ScZr2N4 (I-42d), (001) surface
functional: r²SCAN
work function: 3.64 eV

Fe3Ge (Fm-3m), (311) surface
functional: r²SCAN
work function: 4.37 eV

BaZrN2 (P4/nmm)
functional: r2SCAN+rVV10
formation energy: -1.60 eV per atom

GeSiS3 (P21/c)
functional: r²SCAN
shear modulus: 7 GPa
Young's modulus: 17 GPa

LiPa3O8 (Pm-3m), gap: HSE06, wavelength: 589, thickness: 500
functional: r2SCAN with independent particles and HSE06's gap
spread of the onset of absorption between polarisations: 0.00 eV
absorption coefficient at 589 nm: 0.00 per μm
limiting solar efficiency of a film 500 nm thick: 0.0 %
electronic permittivity by independent particles: 4.91
Abbe number: 26.8

K3NaZr2Te6 (C2/m)
functional: r2SCAN+rVV10
magnetic moment: 0.00 μB per atom

Ca4P2S (Cmmm)
functional: r²SCAN
density: 2.11 g/cm³
energy above competing phases: 183 meV/atom
cohesive energy: 4.05 eV/atom
states at Fermi level: 0.10 per eV per atom

CuBeP (F-43m)
functional: HSEsol
magnetic moment: 0.00 μB per atom

Au5Al6O12 (P2/m), (13-1) surface
functional: r²SCAN
surface energy: 1.01 J/m²

SnSe2 (C2/m)
functional: r2SCAN+rVV10
volume: 26.3 Å³ per atom
observed: SnSe2 (P-3m1): volume = 25.64 Å³/atom (diffraction)

Ba16InAl7TaSb7S40 (Cm)
functional: HSEsol
formation energy: -1.57 eV per atom

NaLuSiO4 (Pnma)
functional: HSE06
computed least direct gap: 6.14 eV
computed band gap with spin-orbit coupling: 6.09 eV
density: 5.40 g/cm³
energy above competing phases: -28 meV/atom

ScMnSi (Pnma)
functional: r²SCAN
bulk modulus: 91 GPa

SrSnSiO5 (C2/c)
functional: HSE06
computed band gap: 5.09 eV

AlCrO3 (P63/mmc)
functional: HSE06
computed band gap: 5.10 eV

As2S5 (Fdd2)
functional: r2SCAN+rVV10
depth of the self-trapped hole's level: 0.60 eV
hole self-trapping energy: 0.15 eV

Co2VAl (Fm-3m)
functional: r²SCAN
largest atomic moment: 1.12 μB
magnetisation: 0.50 T
size of the spin polarisation at Fermi level: 100 %
lead of parallel spins over the best other order: 106 meV per magnetic atom
observed: ordered moment = 0.92 μB (for Co), saturation moment per atom = 0.412 μB (L2_1/B2, partial B2 disorder)

KBa3SbTe2 (Cc)
functional: HSE06
computed band gap: 2.21 eV

LiCrF6 (Pna21)
functional: r2SCAN+U+rVV10
formation energy: -2.52 eV per atom

Na3Ga3Sb4 (I-43d)
functional: r²SCAN
formation energy: -0.28 eV per atom

NaAl7Cr7Sb8TeO48 (Cmm2)
functional: r2SCAN+U
bulk modulus: 219 GPa

Ca10Bi4O3 (I4/mmm)
functional: r2SCAN+rVV10
bulk modulus: 49 GPa

Cd6TiO8 (Fm-3m), (210) surface
functional: r²SCAN
surface energy: 1.03 J/m²

cubic BaZrO3
functional: the study of doping limits (r2SCAN, against HSE06's band edges)
p-type doping limit above the valence-band top: 0.88 eV

Bi6Cu5O12 (P-1), (001) surface
functional: PBEsol
ionization energy: 4.30 eV

antifluorite Be2C
functional: r2SCAN+rVV10
density: 2.48 g/cm³
energy above competing phases: -297 meV/atom
cohesive energy: 5.46 eV/atom
observed: density = 2.4 g/cm³, cohesive energy = 5.12 eV per atom (cubic, atomization energy from thermochemical data at 298 K)

In2Se3 (Cm)
functional: r2SCAN+rVV10
exfoliation energy: 24.5 meV/Å²
exfoliation energy without the dispersion term: 9.6 meV/Å²

Zr7Sn2C6 (P-3m1)
functional: r²SCAN
magnetic moment: 0.00 μB per atom

Ti14Sn4TaMoO40 (P-1)
functional: r²SCAN
shear modulus: 100 GPa
Young's modulus: 257 GPa

Ga2TeS (Pmma)
functional: HSE06+D3
magnetic moment: 0.00 μB per atom

Ni3Ga3Ge2 (R3m), (10-17) surface, no spin
functional: r²SCAN
surface energy: 1.15 J/m²

LaPdSb (P63mc)
functional: r²SCAN
shear modulus: 34 GPa
Young's modulus: 90 GPa